DFT-PBEsol run on SrCl2 [Pnnm] (remark: doubtful) finished: volume = 32.5 Å³/atom; vs measured: SrCl2 (Fm-3m): volume 28.30 Å³/atom (diffraction)
DFT-PBE run on sphalerite-type CdSe, ε_biax = +1% in the (001) plane finished: volume = 29.5 Å³/atom; vs measured: unstrained CdSe (P63mc): volume 28.05 Å³/atom (diffraction)
Stillinger-Weber (force field) run on tetragonal ordered CdS0.5Te0.5 [P-4m2, No. 115] finished: volume = 29.1 Å³/atom
DFT-PBEsol run on AlB2-type NbB2 [P6/mmm], +1% uniaxial strain along [0001] finished: volume = 9.1 Å³/atom
PET-OMAD-S (machine-learned potential) run on Sr4Te3Se [Pm-3m] finished: volume = 34.5 Å³/atom
DFT-PBE run on tetragonal TaTiC2 [P4/mmm, No. 123] finished: volume = 10.7 Å³/atom
DFT (LDA) run on wurtzite BeO finished: volume = 6.6 Å³/atom; vs measured: volume 6.90 Å³/atom (diffraction)
DFT-PBEsol run on orthorhombic BaAl4 [Fmmm, No. 69] finished: volume = 22.9 Å³/atom